compound & space group & measured & functional & G-modulus [GPa] & Young's modulus [GPa] & Poisson coefficient & calculated density [g/cm³] & B [GPa] & universal anisotropy factor A$_U$ \\
\hline
AgGdS$_2$ & P4$_1$2$_1$2 & - & r2SCAN & 23.4 & 61.2 & 0.31 & 5.86 & 46.2 & 1.4 \\
Zr3Ag4 & I4/mmm & - & r2SCAN & 48.0 & 127 & 0.32 & 8.57 & 118 & 1.3 \\
C$_3$H$_5$CuIN$_3$S & P2$_1$/c & - & r²SCAN+rVV10 & 5.2 & 14.1 & 0.34 & 2.77 & 14.5 & 11 \\
MgCd2ZnSe4 & I-4 & - & r²SCAN+rVV10 & 18.0 & 48.8 & 0.35 & 5.00 & 56.1 & 1.1 \\
BaLaPd2 & P21/m & - & r2SCAN & 15.3 & 41.2 & 0.35 & 7.20 & 45.1 & 0.96 \\
TiSe$_2$ (titanium diselenide) & R$\bar{3}$m & TiSe2 (hexagonal, P-3m1): density = 5.26 g/cm³ & r²SCAN+rVV10 & 17.3 & 44.4 & 0.29 & 5.01 & 29.5 & 8.8 \\
Ti4MnCo5 & P4/mmm & - & r2SCAN & 93.2 & 234 & 0.26 & 6.88 & 161 & 0.04 \\
FeV & Pm$\bar{3}$m & shear modulus = 65.6 GPa (ultrasonic pulse-echo), bulk modulus = 176 GPa (ultrasonic pulse-echo) & r2SCAN & 94.6 & 219 & 0.16 & 7.01 & 108 & 0.01 \\
CoPO$_4$ (cobalt(III) phosphate) & Cmcm & - & r²SCAN+U & 72.6 & 176 & 0.21 & 4.01 & 95.6 & 0.39 \\
ScPSe4 & P-1 & - & r²SCAN+rVV10 & 13.8 & 34.3 & 0.25 & 4.30 & 19.9 & 3.2 \\
Co$_5$TaTi$_4$ & P4/mmm & - & r2SCAN & 87.4 & 224 & 0.28 & 8.16 & 170 & 0.02 \\
La8As4P3S & R-3m & - & r²SCAN+rVV10 & 46.5 & 116 & 0.25 & 5.65 & 76.2 & 0.80 \\
Sn$_2$Cs$_2$O$_3$ & Pnma & density = 4.84 g/cm³ (orthorhombic) & r²SCAN+rVV10 & 10.7 & 26.6 & 0.24 & 4.99 & 13.9 & 4.6 \\
Y$_{11}$Lu$_5$O$_{24}$ & P1 & - & r2SCAN & 68.6 & 179 & 0.31 & 6.36 & 154 & 0.10 \\
Pd$_5$ScSb & P4/mmm & - & r2SCAN & 55.1 & 147 & 0.33 & 9.67 & 148 & 0.63 \\
In$_6$Y$_5$Ca & Immm & - & r2SCAN & 24.9 & 65.4 & 0.31 & 6.09 & 57.9 & 4.9 \\
AlSiAs$_3$ & Pnma & - & r2SCAN & 53.7 & 130 & 0.21 & 4.56 & 73.2 & 0.16 \\
SrNiRu2O8 & C2/m & - & r²SCAN+U & 21.8 & 56.1 & 0.28 & 4.51 & 34.2 & 3.1 \\
CuBa$_2$Si$_3$ & Fddd & - & r2SCAN & 43.2 & 104 & 0.20 & 4.63 & 58.2 & 0.18 \\
Y3Ru2Ge4 & C2/m & - & r2SCAN & 56.6 & 145 & 0.28 & 7.09 & 109 & 0.68 \\
Mn$_5$CrTa$_6$ & Cmmm & - & r2SCAN & 117 & 303 & 0.30 & 13.8 & 247 & 0.53 \\
Ti$_3$SiO & Cmcm & - & r2SCAN & 101 & 256 & 0.27 & 4.81 & 180 & 1.2 \\
GaCuTeSe & Cc & - & r²SCAN+rVV10 & 30.1 & 78.1 & 0.30 & 5.85 & 64.6 & 0.76 \\
Sr2Cu2ZrS5 & C2/m & - & r2SCAN & 34.4 & 87.2 & 0.27 & 4.44 & 61.9 & 0.54 \\